Calculated properties

Crystal & Symmetry & System & Theory & Average volume per atom [A^3/atom] & measured \\
\hline
Ti$_2$RhPtSi$_2$ & #187 & - & LDA & 13.8 & - \\
ordered Na$_{0.5}$Li$_{0.5}$AuF$_4$ & #12 & - & r2SCAN & 14.1 & - \\
PbBi$_2$SnO$_6$ & #146 & - & HSEsol & 15.3 & - \\
Si (silicon) & #206 & -3% (001) biaxial strain & spline MEAM (force field) & 17.1 & unstrained Si (Ia-3): volume 18.26 Å³/atom (diffraction) \\
MgBiSbF$_{12}$ & #1 & - & r2SCAN+D3(BJ) & 13.2 & - \\
Hg$_4$SnPb$_3$S$_4$ & #156 & - & PBEsol & 26.1 & - \\
In2Al3N5 & R3m & - & CHGNet 0.3.0 (machine-learned potential) & 12.7 & - \\
Na$_2$Ga$_2$OSe$_3$ & #5 & - & r2SCAN & 22.3 & - \\
Ti6N & P-31m & - & PBEsol & 15.0 & - \\
MgZnO2 & P4/nmm & 2 + 2 superlattice & PBEsol & 9.6 & - \\
Ca2LaN2 & C2/m & - & PBEsol & 21.6 & - \\
Li$_2$PtSb & #216 & - & r2SCAN & 15.7 & - \\
Na$_3$TeF & #221 & - & r2SCAN & 20.3 & - \\
HfTiSi2O8 & I-4m2 & - & BLYP & 10.8 & - \\
TiTa3 & Cmcm & - & PET-OMat-S (machine-learned potential) & 18.0 & - \\
Mg$_2$PtAg & #225 & - & r2SCAN & 16.6 & - \\